Relaxed structures from a DFT study of Ba on As's site in As2Se3 (C2/m)

They can include metastable forms and reference structures, such as a clean host or a free molecule. Learned potentials proposed many of the starting structures, and made any amorphous part.

A periodic cell (As19BaSe30, charge -1), relaxed in r2SCAN+rVV10 with forces of up to 0.16 eV/Å left:
50
Lattice="-0.8078 0 9.4708 6.8407 -9.333 0.0162 6.8407 9.333 0.0162" pbc="T T T"
Se 5.074 -5.579 0.311
Se 11.945 0.003 0.311
Se 5.075 5.587 0.312
Se 5.044 -1.858 0.362
Se 5.044 1.865 0.361
As 9.539 -3.809 1.245
As 9.538 3.814 1.247
As 9.654 0.004 1.358
As 2.658 -1.772 1.472
As 2.657 1.778 1.469
Se 6.976 -7.202 2.468
Se 6.976 7.209 2.472
Se 7.097 -3.596 2.643
Se 7.096 3.603 2.643
Se 7.166 0.002 2.693
Se 3.485 0.003 3.058
Se 3.373 -3.712 3.209
Se 3.375 3.717 3.208
Se 10.371 -1.877 3.275
Se 10.368 1.881 3.274
As 7.893 -5.56 3.943
As 7.891 5.566 3.945
As 8.099 -1.843 4.075
As 8.098 1.847 4.075
Ba 0.834 0.006 4.717
As 11.332 0 5.303
As 4.853 -5.573 5.383
As 4.885 -1.857 5.43
As 4.885 1.862 5.431
As 4.851 5.578 5.382
Se 9.479 -3.747 6.302
Se 2.664 -1.941 6.347
Se 2.666 1.948 6.35
Se 9.48 3.752 6.303
Se 9.263 0.003 6.371
Se 5.76 -7.452 6.69
Se 5.873 -3.689 6.738
Se 5.875 3.695 6.736
Se 5.76 7.459 6.688
Se 5.849 0.002 6.782
As 3.401 -3.708 8.217
As 10.204 -1.904 8.203
As 10.205 1.908 8.203
As 3.404 3.711 8.217
As 3.376 0.001 8.322
Se 7.923 -5.54 9.114
Se 7.92 5.543 9.115
Se 7.91 -1.825 9.211
Se 1.018 0.001 9.19
Se 7.91 1.829 9.211

A periodic cell (As19BaSe30, charge +1), relaxed in r2SCAN+rVV10:
50
Lattice="-0.8078 0 9.4708 6.8407 -9.333 0.0162 6.8407 9.333 0.0162" pbc="T T T"
Se 5.146 -1.964 0.187
Se 11.932 0.076 0.21
Se 4.989 -5.583 0.272
Se 5.12 5.721 0.435
Se 4.954 1.73 0.534
As 2.791 -2.041 1.048
As 9.502 0.048 1.24
As 9.568 -3.839 1.281
As 9.466 3.723 1.254
As 2.396 1.756 1.38
Se 6.845 -7.225 2.512
Se 7.12 -3.609 2.661
Se 7.138 -0.027 2.706
Se 7.146 3.801 2.81
Se 7.563 7.865 2.777
Se 3.59 -3.73 3.021
Se 2.768 -0.226 3.113
Se 10.317 1.874 3.229
Se 3.31 3.564 3.18
Se 10.297 -1.971 3.442
As 7.849 -5.6 3.937
As 8.079 1.924 4.086
As 7.956 -1.83 4.152
As 8.352 5.633 4.185
As 11.104 -0.303 5.035
As 4.831 -5.559 5.299
Ba 0.577 0.353 5.306
As 4.93 -1.738 5.38
As 4.852 5.426 5.412
As 5.144 1.841 5.513
Se 9.393 3.804 6.085
Se 2.672 -1.897 6.214
Se 9.203 -0.065 6.332
Se 9.508 -3.899 6.438
Se 2.925 2.02 6.408
Se 5.816 -3.632 6.634
Se 5.678 7.336 6.638
Se 6.049 3.686 6.837
Se 5.95 -0.04 6.88
Se 5.658 -7.065 6.975
As 3.417 -3.772 8.029
As 10.199 -1.944 8.188
As 10.293 1.883 8.207
As 3.46 0.084 8.303
As 3.522 3.725 8.328
Se 1.034 -0.044 8.982
Se 7.863 5.478 9.017
Se 7.96 -5.504 9.127
Se 7.876 -1.906 9.227
Se 7.746 1.773 9.283

A periodic cell (As19BaSe30, charge -1), relaxed in r2SCAN+rVV10 with forces of up to 0.14 eV/Å left:
50
Lattice="-0.8078 0 9.4708 6.8407 -9.333 0.0162 6.8407 9.333 0.0162" pbc="T T T"
Se 4.93 -5.734 0.257
Se 11.837 -0.002 0.266
Se 4.923 5.733 0.258
Se 5.065 -2.364 0.758
Se 5.062 2.367 0.756
As 9.451 -0.001 1.24
As 9.39 -3.726 1.346
As 2.675 -1.847 1.345
As 2.67 1.85 1.347
As 9.394 3.722 1.342
Se 7.087 -0.001 2.564
Se 7.046 -3.833 2.81
Se 7.052 3.834 2.805
Se 7.065 -7.471 2.92
Se 7.066 7.466 2.922
Se 10.24 -1.857 3.084
Se 10.243 1.854 3.084
Se 3.492 0.001 3.183
Se 3.387 -3.841 3.299
Se 3.379 3.838 3.288
As 8.056 -1.842 4.029
As 8.056 1.839 4.024
As 1.268 -0.002 4.203
As 8.054 -5.628 4.302
As 8.057 5.625 4.303
As 4.75 -1.993 5.127
As 4.758 1.992 5.134
As 4.749 -5.596 5.4
As 11.704 -0.001 5.442
As 4.754 5.599 5.405
Se 6.148 0.001 5.945
Se 9.412 0.001 6.105
Se 2.649 -1.842 6.236
Se 2.652 1.843 6.235
Se 9.376 -3.715 6.319
Se 9.377 3.715 6.328
Se 5.804 -3.749 6.653
Se 5.803 3.749 6.662
Se 5.737 -7.491 6.824
Se 5.738 7.487 6.825
As 10.113 -1.828 8.146
As 10.122 1.826 8.145
As 3.343 -3.782 8.278
Ba 4.29 0.002 8.312
As 3.339 3.778 8.279
Se 7.83 -5.647 9.141
Se 7.836 5.643 9.139
Se 7.716 -1.856 9.154
Se 7.72 1.858 9.157
Se 1.231 -0.004 9.266

A periodic cell (As19BaSe30, charge +1), relaxed in r2SCAN+rVV10:
50
Lattice="-0.8078 0 9.4708 6.8407 -9.333 0.0162 6.8407 9.333 0.0162" pbc="T T T"
Se 11.908 0.001 0.164
Se 5.027 -5.74 0.269
Se 5.025 5.739 0.271
Se 5.18 -2.092 0.464
Se 0.506 -0.003 0.487
Se 5.182 2.091 0.468
As 9.441 -3.6 1.201
As 9.442 3.6 1.202
As 9.344 -0.003 1.324
As 2.721 -2.109 1.514
As 2.73 2.104 1.52
Se 7.126 0.001 2.482
Se 7.077 -3.745 2.675
Se 7.08 3.74 2.682
Se 7.289 -7.397 2.855
Se 7.291 7.396 2.859
Se 3.482 -3.796 3.138
Se 10.219 -1.842 3.067
Se 10.225 1.838 3.064
Se 3.48 3.799 3.141
Se 3.649 0.001 3.308
As 8.002 -1.918 3.99
As 8.014 1.919 3.999
As 8.153 -5.502 4.272
As 1.439 0.001 4.252
As 8.158 5.5 4.275
As 4.844 -1.805 5.329
As 4.845 1.81 5.329
As 4.957 -5.571 5.41
As 11.805 -0.002 5.397
As 4.959 5.57 5.413
Se 2.57 -2.043 6.052
Se 9.545 -0.003 6.142
Se 2.571 2.046 6.054
Se 9.497 3.674 6.149
Se 9.5 -3.676 6.154
Se 5.854 -7.474 6.81
Se 5.864 -3.731 6.763
Se 5.579 0.001 6.823
Se 5.868 3.73 6.764
Se 5.855 7.472 6.814
As 10.184 -1.911 7.995
As 10.184 1.907 7.993
As 3.552 -3.739 8.356
Ba 2.5 0.001 8.387
As 3.55 3.736 8.356
Se 7.791 -1.878 9.027
Se 7.792 1.876 9.031
Se 7.927 -5.684 9.215
Se 7.922 5.679 9.215

A periodic cell (As39BaSe60, charge -1), relaxed in r2SCAN+rVV10:
100
Lattice="-13.6814 0 -0.0324 -6.0329 9.333 -9.487 -6.0329 -9.333 -9.487" pbc="T T T"
Se -13.821 0.002 -18.745
As -16.218 0.004 -17.699
Se -18.573 0.003 -16.394
Se -11.777 -1.848 -16.1
Se -11.78 1.85 -16.102
Se -15.384 -1.857 -15.856
Se -15.385 1.862 -15.86
Se -22.212 0.001 -15.844
As -17.61 -1.847 -14.929
As -17.609 1.85 -14.932
As -10.747 -3.712 -14.722
As -10.712 0.002 -14.724
As -10.749 3.711 -14.727
As -20.96 -1.975 -13.865
As -20.955 1.978 -13.859
As -14.154 -3.749 -13.613
As -14.147 3.746 -13.608
As -13.979 0.001 -13.533
Se -19.554 0.004 -13.024
Se -9.51 -5.587 -12.668
Se -9.365 -1.827 -12.699
Se -16.254 0.002 -12.715
Se -9.361 1.83 -12.699
Se -9.507 5.584 -12.662
Se -16.374 -3.683 -12.648
Se -16.368 3.685 -12.646
Se -19.903 -3.75 -12.348
Se -19.896 3.753 -12.345
Se -13.152 -5.597 -12.237
Se -13.092 -1.882 -12.159
Se -13.087 1.882 -12.157
Se -13.148 5.595 -12.235
As -8.715 -7.497 -10.808
As -15.609 -5.591 -10.79
As -15.571 -1.854 -10.801
As -15.567 1.853 -10.798
As -15.606 5.588 -10.787
As -8.718 7.497 -10.808
As -8.673 -3.775 -10.692
As -8.67 3.779 -10.686
Ba -7.672 0.003 -10.58
Se -17.942 -1.847 -9.857
Se -17.939 1.851 -9.855
Se -11.088 -7.46 -9.777
Se -17.942 -5.615 -9.821
Se -11.03 -3.717 -9.819
Se -11.026 3.72 -9.817
Se -17.939 5.611 -9.818
Se -11.087 7.459 -9.773
Se -10.853 0.002 -9.72
Se -14.718 -7.455 -9.187
Se -7.841 -5.722 -9.21
Se -7.839 5.724 -9.204
Se -14.716 7.457 -9.185
Se -14.753 -3.726 -9.147
Se -14.728 -0.001 -9.124
Se -14.75 3.725 -9.143
Se -7.812 -2.371 -8.71
Se -7.813 2.369 -8.702
As -17.066 -7.46 -8.183
As -10.199 -5.617 -8.153
As -17.099 -3.724 -8.173
As -10.19 -1.84 -8.156
As -17.073 -0.001 -8.196
As -10.19 1.841 -8.156
As -17.099 3.722 -8.174
As -17.064 7.462 -8.179
As -10.196 5.624 -8.149
Se -12.613 -5.602 -6.778
Se -12.612 5.606 -6.772
Se -12.697 -1.869 -6.651
Se -5.858 -0.001 -6.68
Se -5.808 -3.818 -6.591
Se -12.698 1.873 -6.646
Se -5.806 3.818 -6.588
Se -16.226 -5.548 -6.373
Se -16.224 5.548 -6.365
Se -16.293 -1.867 -6.347
Se -9.417 0 -6.271
Se -16.291 1.862 -6.344
Se -9.479 -3.783 -6.14
Se -9.477 3.783 -6.132
As -11.711 -3.746 -5.278
As -4.817 -1.871 -5.303
As -11.676 0 -5.332
As -4.813 1.87 -5.299
As -11.71 3.747 -5.271
As -14.966 0 -4.165
As -14.922 -3.72 -4.137
As -8.139 -1.883 -4.137
As -8.142 1.883 -4.139
As -14.926 3.721 -4.142
Se -10.36 -1.877 -3.164
Se -3.529 -0.002 -3.242
Se -10.364 1.873 -3.164
Se -13.955 -1.842 -2.756
Se -7.128 -0.001 -2.764
Se -13.956 1.84 -2.758
As -9.547 -0.003 -1.309
Se -11.887 -0.004 -0.305

A periodic cell (As39BaSe60, charge +1), relaxed in r2SCAN+rVV10:
100
Lattice="-13.6814 0 -0.0324 -6.0329 9.333 -9.487 -6.0329 -9.333 -9.487" pbc="T T T"
Se -13.909 0.01 -18.77
As -16.252 0.007 -17.701
Se -11.812 -1.837 -16.268
Se -18.657 0 -16.255
Se -11.818 1.839 -16.263
Se -22.239 0.001 -15.959
Se -15.426 -1.868 -15.86
Se -15.436 1.873 -15.86
As -10.804 -3.666 -14.875
As -17.647 -1.829 -14.864
As -17.656 1.829 -14.863
As -10.812 3.667 -14.879
As -10.736 -0.003 -14.848
As -20.854 -1.847 -13.667
As -20.856 1.841 -13.664
As -14.011 -3.715 -13.554
As -14.047 -0.003 -13.607
As -14 3.71 -13.541
Se -9.488 -2.007 -13.041
Se -9.488 2.01 -13.037
Se -9.611 -5.61 -12.816
Se -9.599 5.617 -12.792
Se -16.28 -3.671 -12.657
Se -16.273 -0.002 -12.705
Se -16.275 3.667 -12.656
Se -19.992 -3.737 -12.259
Se -19.986 3.727 -12.252
Se -13.079 -5.605 -12.227
Se -13.019 -1.857 -12.231
Se -20.122 -0.004 -12.164
Se -13.02 1.848 -12.218
Se -13.072 5.601 -12.217
As -8.764 -7.495 -10.878
As -8.766 7.488 -10.889
As -15.553 -5.565 -10.773
As -15.556 -1.88 -10.766
As -15.554 1.876 -10.77
As -15.548 5.559 -10.777
Ba -9.628 -0.005 -10.712
As -8.653 -3.728 -10.604
As -8.65 3.727 -10.622
Se -17.913 -5.563 -9.869
Se -17.928 -1.85 -9.887
Se -17.929 1.848 -9.885
Se -17.913 5.558 -9.871
Se -11.136 -7.484 -9.832
Se -11.13 7.482 -9.836
Se -11.108 -3.698 -9.725
Se -11.099 3.7 -9.727
Se -14.711 -7.479 -9.215
Se -7.89 -5.67 -9.2
Se -14.693 -3.744 -9.157
Se -12.286 -0.009 -9.212
Se -14.69 3.733 -9.157
Se -7.888 5.671 -9.211
Se -14.708 7.477 -9.219
Se -7.854 -2.063 -9.023
Se -14.642 -0.004 -9.024
Se -7.849 2.057 -9.028
As -17.082 -7.479 -8.237
As -10.287 -5.699 -8.212
As -17.076 -3.775 -8.161
As -17.373 -0.001 -8.19
As -17.073 3.776 -8.162
As -10.278 5.708 -8.215
As -17.082 7.48 -8.24
As -10.295 -2.041 -7.978
As -10.268 2.051 -7.986
Se -5.729 -0.011 -6.859
Se -12.66 -5.658 -6.729
Se -5.775 -3.748 -6.745
Se -5.769 3.746 -6.734
Se -12.652 5.657 -6.731
Se -12.576 -1.944 -6.567
Se -12.569 1.944 -6.564
Se -16.234 5.599 -6.453
Se -16.239 -5.597 -6.448
Se -9.495 -3.744 -6.323
Se -16.24 -1.886 -6.326
Se -16.229 1.881 -6.323
Se -9.478 3.747 -6.326
Se -9.33 -0.004 -6.202
As -4.736 -2.01 -5.29
As -4.71 2.036 -5.258
As -11.686 -3.845 -5.246
As -11.674 3.849 -5.249
As -11.49 0.013 -5.143
As -14.988 -3.742 -4.201
As -8.098 -1.868 -4.161
As -14.986 0.001 -4.21
As -8.1 1.858 -4.168
As -14.991 3.738 -4.219
Se -10.333 -1.908 -3.217
Se -3.53 0 -3.228
Se -10.336 1.904 -3.227
Se -13.996 -1.884 -2.806
Se -7.083 -0.003 -2.83
Se -14.002 1.886 -2.811
As -9.548 -0.005 -1.332
Se -11.892 -0.001 -0.419

A periodic cell (As19BaSe30, charge +1), relaxed in r2SCAN+rVV10:
50
Lattice="-0.8078 0 9.4708 6.8407 -9.333 0.0162 6.8407 9.333 0.0162" pbc="T T T"
Se 4.929 -5.728 0.212
Se 4.917 5.689 0.236
Se 11.864 -0.023 0.309
Se 5.035 -2.285 0.598
Se 5.515 2.728 1.237
As 9.376 -3.684 1.258
As 2.661 -1.843 1.269
As 9.529 -0.026 1.278
As 2.66 1.885 1.405
As 9.353 3.641 1.374
Se 7.22 -7.425 2.612
Se 7.08 -0.074 2.615
Se 6.989 -3.834 2.68
Se 7.021 3.546 2.805
Se 7.116 7.524 2.959
Se 10.23 -1.944 3.097
Se 10.305 1.783 3.079
Se 3.501 0.044 3.157
Se 3.355 -3.875 3.284
Se 3.317 3.795 3.297
As 7.997 -1.938 3.975
As 7.932 -5.635 4.183
As 1.309 0.049 4.193
As 8.157 1.575 4.153
As 8.199 5.935 4.504
As 4.746 -2.017 5.116
As 4.656 1.965 5.051
As 4.686 -5.608 5.326
As 11.703 -0.053 5.401
As 4.869 5.582 5.402
Se 2.463 -1.78 6.09
Se 5.961 -0.101 6.054
Se 9.381 -0.122 6.104
Se 2.612 1.795 6.245
Se 9.329 3.64 6.302
Se 9.44 -3.838 6.409
Se 5.708 -3.753 6.619
Se 5.805 3.712 6.595
Se 5.713 -7.522 6.755
Se 5.798 7.473 6.816
As 10.131 1.825 8.08
As 3.224 3.883 8.141
As 10.182 -1.806 8.204
As 3.304 -3.836 8.313
Ba 4.453 0.482 8.672
Se 7.787 -5.621 9.093
Se 7.772 -1.864 9.123
Se 1.225 0.032 9.249
Se 7.783 1.802 9.151
Se 7.796 5.602 9.21

A periodic cell (As39BaSe60, charge +1), relaxed in r2SCAN+rVV10:
100
Lattice="-13.6814 0 -0.0324 -6.0329 9.333 -9.487 -6.0329 -9.333 -9.487" pbc="T T T"
Se -13.823 0.022 -18.662
As -16.212 0.045 -17.688
Se -18.606 0.006 -16.343
Se -11.789 1.926 -16.176
Se -11.773 -1.788 -16.027
Se -22.219 0.004 -15.897
Se -15.386 1.848 -15.854
Se -15.402 -1.839 -15.817
As -17.64 -1.805 -14.895
As -17.621 1.841 -14.919
As -10.795 3.763 -14.871
As -10.69 0.172 -14.723
As -10.634 -3.344 -14.483
As -20.974 1.909 -13.954
As -20.952 -1.987 -13.891
As -14.078 -3.757 -13.627
As -13.955 0.001 -13.551
As -14.132 3.754 -13.627
Se -9.446 1.858 -12.896
Se -9.505 -1.797 -12.832
Se -19.754 -0.093 -12.828
Se -9.517 -5.654 -12.68
Se -16.305 -3.702 -12.653
Se -16.227 -0.015 -12.687
Se -16.336 3.653 -12.668
Se -9.415 5.454 -12.451
Se -19.955 -3.744 -12.376
Se -19.846 3.618 -12.394
Se -13.116 -5.624 -12.255
Se -13.163 5.634 -12.256
Se -13.021 -1.901 -12.211
Se -13.064 1.864 -12.154
As -8.73 -7.48 -10.859
As -15.557 -5.592 -10.851
As -15.51 -1.899 -10.825
As -15.52 1.811 -10.846
As -8.66 -3.783 -10.712
As -15.603 5.512 -10.675
As -8.671 7.531 -10.693
As -8.785 3.968 -10.604
Ba -7.823 0.668 -10.385
Se -17.905 -5.605 -9.885
Se -17.859 -1.883 -9.915
Se -17.907 1.784 -9.859
Se -11.069 -7.47 -9.816
Se -11.034 -3.72 -9.811
Se -11.073 3.805 -9.767
Se -17.976 5.524 -9.782
Se -11.061 7.485 -9.777
Se -11.013 0.039 -9.652
Se -7.823 -5.664 -9.263
Se -14.711 -7.522 -9.236
Se -14.675 -3.763 -9.186
Se -14.718 3.766 -9.171
Se -14.76 7.435 -9.168
Se -14.667 -0.011 -9.139
Se -7.848 5.71 -9.097
Se -7.808 -2.132 -9.006
As -17.026 -3.741 -8.253
As -17.062 -7.443 -8.246
As -10.183 -5.615 -8.16
As -10.184 -1.839 -8.236
As -16.978 -0.069 -8.224
As -17.17 3.635 -8.172
As -17.126 7.457 -8.156
As -10.266 5.696 -8.069
As -10.352 1.835 -7.963
Se -7.388 2.516 -8.03
Se -12.578 -5.664 -6.821
Se -5.801 -3.794 -6.811
Se -12.555 1.973 -6.833
Se -12.638 5.705 -6.793
Se -5.816 -0.133 -6.678
Se -5.821 3.558 -6.651
Se -12.598 -1.982 -6.565
Se -16.207 -5.561 -6.414
Se -16.238 -1.943 -6.351
Se -16.227 1.774 -6.353
Se -9.396 -0.006 -6.255
Se -16.292 5.551 -6.326
Se -9.358 -3.834 -6.241
Se -9.556 3.769 -6.153
As -4.81 -1.984 -5.411
As -11.585 -3.869 -5.315
As -4.73 1.64 -5.272
As -11.822 3.772 -5.333
As -11.481 -0.311 -5.079
As -8.085 -1.889 -4.187
As -14.909 -0.079 -4.155
As -8.142 1.864 -4.158
As -14.933 3.675 -4.172
As -14.831 -3.791 -4.054
Se -10.411 -1.902 -3.349
Se -3.468 -0.1 -3.221
Se -10.36 1.877 -3.175
Se -7.136 -0.025 -2.79
Se -13.933 1.812 -2.795
Se -13.874 -1.901 -2.706
As -9.565 0.008 -1.301
Se -11.915 -0.012 -0.321

A periodic cell (As19BaSe30, charge +1), relaxed in r2SCAN+rVV10 with forces of up to 0.11 eV/Å left:
50
Lattice="-0.8078 0 9.4708 6.8407 -9.333 0.0162 6.8407 9.333 0.0162" pbc="T T T"
Se 4.972 -5.725 0.193
Se 11.893 -0.021 0.314
Se 4.932 5.704 0.256
Se 5.037 -2.333 0.661
Se 5.519 2.745 1.249
As 9.415 -3.699 1.276
As 2.678 -1.83 1.287
As 9.56 -0.034 1.298
As 2.697 1.915 1.415
As 9.361 3.627 1.353
Se 7.23 -7.418 2.584
Se 7.111 -0.075 2.636
Se 6.988 -3.826 2.716
Se 7.063 3.568 2.779
Se 7.109 7.554 2.986
Se 10.262 -1.95 3.122
Se 10.335 1.789 3.101
Se 3.521 0.062 3.178
Se 3.312 3.793 3.293
Se 3.346 -3.863 3.363
As 8.033 -1.933 4.003
As 7.925 -5.632 4.173
As 1.311 0.081 4.181
As 8.185 1.588 4.162
As 8.18 5.977 4.567
As 4.717 -2 5.096
As 4.734 1.946 5.13
As 4.644 -5.561 5.291
As 11.699 -0.046 5.395
As 4.902 5.582 5.426
Se 2.455 -1.743 6.128
Se 5.995 -0.081 6.072
Se 9.382 -0.114 6.108
Se 2.689 1.786 6.324
Se 9.32 3.656 6.336
Se 9.463 -3.843 6.415
Se 5.694 -3.726 6.594
Se 5.697 -7.507 6.741
Se 5.838 3.732 6.661
Se 5.8 7.48 6.822
As 10.191 1.826 8.082
As 3.263 3.856 8.131
As 10.193 -1.806 8.216
As 3.312 -3.84 8.319
Ba 4.535 0.422 8.74
Se 7.82 -5.626 9.104
Se 7.788 -1.847 9.142
Se 7.807 1.808 9.188
Se 7.805 5.595 9.229
Se 1.288 0.02 9.252

A periodic cell (As39BaSe60, charge +1), relaxed in r2SCAN+rVV10:
100
Lattice="-13.6814 0 -0.0324 -6.0329 9.333 -9.487 -6.0329 -9.333 -9.487" pbc="T T T"
Se -13.84 0.033 -18.672
As -16.227 0.052 -17.706
Se -18.625 0.017 -16.357
Se -11.804 1.937 -16.193
Se -11.787 -1.773 -16.038
Se -22.236 0.018 -15.911
Se -15.398 1.852 -15.87
Se -15.425 -1.836 -15.839
As -17.662 -1.794 -14.912
As -17.632 1.846 -14.93
As -10.807 3.776 -14.891
As -10.706 0.187 -14.739
As -10.654 -3.324 -14.481
As -20.973 -1.975 -13.905
As -20.974 1.917 -13.948
As -14.169 3.787 -13.675
As -14.089 -3.749 -13.636
As -13.973 0.007 -13.572
Se -9.455 1.875 -12.907
Se -9.518 -1.778 -12.837
Se -19.772 -0.076 -12.824
Se -9.531 -5.643 -12.693
Se -16.319 -3.7 -12.664
Se -16.242 -0.011 -12.711
Se -16.355 3.667 -12.688
Se -9.422 5.466 -12.471
Se -19.972 -3.731 -12.388
Se -19.856 3.632 -12.391
Se -13.126 -5.616 -12.271
Se -13.182 5.658 -12.296
Se -13.039 -1.898 -12.226
Se -13.093 1.87 -12.171
As -8.743 -7.465 -10.875
As -15.573 -5.581 -10.865
As -15.504 1.832 -10.866
As -15.529 -1.888 -10.846
As -8.676 -3.767 -10.724
As -15.608 5.522 -10.686
As -8.687 7.541 -10.703
As -8.804 3.979 -10.624
Ba -7.849 0.69 -10.382
Se -17.916 -5.596 -9.903
Se -17.874 -1.866 -9.93
Se -17.926 1.799 -9.86
Se -11.087 -7.456 -9.829
Se -11.052 -3.714 -9.824
Se -11.092 3.814 -9.798
Se -17.989 5.527 -9.79
Se -11.079 7.5 -9.799
Se -11.038 0.036 -9.667
Se -7.834 -5.652 -9.282
Se -14.725 -7.516 -9.246
Se -14.687 -3.749 -9.2
Se -14.678 0.003 -9.161
Se -14.701 3.776 -9.22
Se -14.772 7.439 -9.175
Se -7.871 5.719 -9.108
Se -7.828 -2.116 -9.016
As -17.076 -7.43 -8.26
As -17.033 -3.73 -8.262
As -10.198 -5.611 -8.183
As -10.208 -1.826 -8.247
As -16.991 -0.056 -8.245
As -17.192 3.633 -8.206
As -17.134 7.464 -8.158
As -10.286 5.705 -8.086
As -10.387 1.852 -7.984
Se -7.416 2.533 -8.017
Se -12.586 1.999 -6.876
Se -12.588 -5.659 -6.838
Se -5.817 -3.783 -6.828
Se -12.669 5.725 -6.816
Se -5.827 -0.122 -6.691
Se -5.801 3.572 -6.703
Se -12.614 -1.986 -6.571
Se -16.222 -5.554 -6.44
Se -16.247 -1.939 -6.365
Se -16.235 1.778 -6.358
Se -9.423 0.011 -6.274
Se -16.315 5.564 -6.321
Se -9.367 -3.828 -6.242
Se -9.596 3.777 -6.174
As -4.819 -1.974 -5.431
As -11.869 3.789 -5.366
As -11.603 -3.872 -5.326
As -4.731 1.647 -5.283
As -11.495 -0.318 -5.084
As -8.097 -1.863 -4.215
As -14.923 -0.067 -4.171
As -8.153 1.874 -4.17
As -14.948 3.69 -4.187
As -14.834 -3.781 -4.068
Se -10.425 -1.894 -3.369
Se -3.485 -0.088 -3.241
Se -10.369 1.886 -3.181
Se -7.146 -0.007 -2.809
Se -13.953 1.823 -2.804
Se -13.886 -1.891 -2.714
As -9.585 0.022 -1.31
Se -11.928 -0.01 -0.334

A periodic cell (As19BaSe30, charge +1), relaxed in r2SCAN+rVV10 with forces of up to 0.13 eV/Å left:
50
Lattice="-0.8078 0 9.4708 6.8407 -9.333 0.0162 6.8407 9.333 0.0162" pbc="T T T"
Se 12.001 -0.012 0.228
Se 4.952 -5.533 0.265
Se 4.893 5.677 0.299
Se 4.476 -1.825 0.373
Se 5.024 2.485 1.057
As 9.305 -3.729 1.241
As 9.556 -0.032 1.324
As 9.451 3.697 1.372
As 2.751 1.838 1.481
As 2.182 -2.045 1.629
Se 7.208 0.011 2.467
Se 6.894 -3.7 2.577
Se 6.944 -7.523 2.965
Se 7.131 3.767 2.957
Se 10.227 -1.964 3.127
Se 10.387 1.832 3.13
Se 6.95 7.343 3.107
Se 3.391 -3.775 3.219
Se 3.358 -0.059 3.193
Se 3.106 3.779 3.177
As 7.98 -1.881 3.902
As 7.735 -5.57 4.141
As 8.197 1.831 4.073
As 1.312 0.154 4.446
As 8.122 5.572 4.436
As 4.692 1.971 4.957
As 4.732 -2.093 5.142
As 4.803 -5.591 5.446
As 4.822 5.555 5.433
As 11.759 -0.048 5.456
Se 6.092 0.012 5.64
Se 2.597 1.803 6.125
Se 2.642 -1.799 6.197
Se 9.508 -0.016 6.224
Se 9.374 3.669 6.254
Se 9.44 -3.797 6.368
Se 5.8 3.585 6.574
Se 5.828 -7.499 6.813
Se 5.684 -3.734 6.804
Se 5.784 7.399 6.868
As 3.08 -3.799 8.144
As 10.182 -1.836 8.133
As 10.3 1.783 8.224
As 3.251 3.853 8.31
Ba 5.084 0.482 8.417
Se 7.791 -5.625 9.106
Se 7.76 -1.769 9.105
Se 1.944 -0.322 9.094
Se 7.92 1.842 9.205
Se 7.63 5.478 9.242

A periodic cell (As19BaSe30, charge +1), relaxed in HSE06:
50
Lattice="-0.8078 0 9.4708 6.8407 -9.333 0.0162 6.8407 9.333 0.0162" pbc="T T T"
Se 5.142 -5.72 0.038
Se 4.892 5.691 0.279
Se 11.855 -0.093 0.37
Se 4.997 -2.249 0.614
As 9.527 0 1.224
As 2.613 -1.829 1.26
As 9.345 3.491 1.314
As 9.371 -3.639 1.384
As 2.562 1.971 1.377
Se 5.543 2.837 1.395
Se 7.266 -7.433 2.576
Se 6.985 -3.81 2.671
Se 7.097 -0.078 2.738
Se 7.239 3.565 2.758
Se 10.187 -1.991 3.124
Se 3.536 0.056 3.137
Se 10.369 1.737 3.085
Se 7.172 7.457 3.099
Se 3.242 3.768 3.234
Se 3.411 -3.845 3.437
As 7.963 -1.957 4.017
As 7.877 -5.638 4.145
As 1.481 0.028 4.326
As 8.299 1.484 4.256
As 8.199 5.977 4.649
As 4.555 -5.281 5.075
As 4.762 -1.796 5.097
As 4.775 1.946 5.103
As 11.749 -0.159 5.38
As 4.845 5.507 5.45
Se 9.416 -0.188 6.029
Se 2.484 -1.672 6.104
Se 5.973 0.033 6.22
Se 2.664 1.795 6.173
Se 9.399 3.61 6.298
Se 9.437 -3.918 6.457
Se 5.676 -3.58 6.465
Se 5.841 3.655 6.621
Se 5.732 -7.695 6.726
Se 5.764 7.351 6.806
As 10.425 1.894 7.925
As 3.216 3.921 8.248
As 10.156 -1.803 8.282
As 3.36 -3.814 8.367
Ba 4.308 0.618 8.777
Se 7.781 -5.638 9.098
Se 7.781 -1.846 9.153
Se 7.786 1.812 9.207
Se 7.868 5.549 9.205
Se 1.086 -0.045 9.312

A periodic cell (As19BaSe30, charge -1), relaxed in HSE06:
50
Lattice="-0.8078 0 9.4708 6.8407 -9.333 0.0162 6.8407 9.333 0.0162" pbc="T T T"
Se 4.901 -5.741 0.25
Se 11.806 -0.001 0.236
Se 4.893 5.74 0.252
Se 5.041 -2.367 0.732
Se 5.039 2.368 0.729
As 9.463 0 1.247
As 2.695 -1.841 1.346
As 2.691 1.844 1.347
As 9.41 -3.711 1.362
As 9.415 3.706 1.357
Se 7.117 -0.001 2.588
Se 7.073 -3.823 2.822
Se 7.08 3.824 2.817
Se 7.09 -7.482 2.939
Se 7.092 7.478 2.942
Se 10.248 -1.858 3.092
Se 10.252 1.854 3.091
Se 3.491 0.001 3.2
Se 3.384 -3.845 3.295
Se 3.376 3.842 3.283
As 8.063 -1.844 4.026
As 8.064 1.841 4.021
As 1.289 -0.002 4.216
As 8.063 -5.628 4.287
As 8.066 5.627 4.288
As 4.753 -2.01 5.119
As 4.763 2.008 5.127
As 4.731 -5.608 5.391
As 4.736 5.611 5.397
As 11.687 -0.001 5.455
Se 6.106 0.001 5.923
Se 9.402 0 6.103
Se 2.668 -1.858 6.216
Se 2.671 1.859 6.215
Se 9.368 -3.72 6.308
Se 9.369 3.721 6.315
Se 5.787 -3.768 6.618
Se 5.787 3.768 6.629
Se 5.699 -7.481 6.822
Se 5.7 7.478 6.823
As 10.089 -1.831 8.143
As 10.098 1.829 8.14
As 3.331 -3.797 8.284
Ba 4.285 0 8.308
As 3.327 3.793 8.284
Se 7.859 -5.649 9.175
Se 7.742 -1.854 9.181
Se 7.746 1.857 9.184
Se 7.864 5.643 9.174
Se 1.229 -0.004 9.292
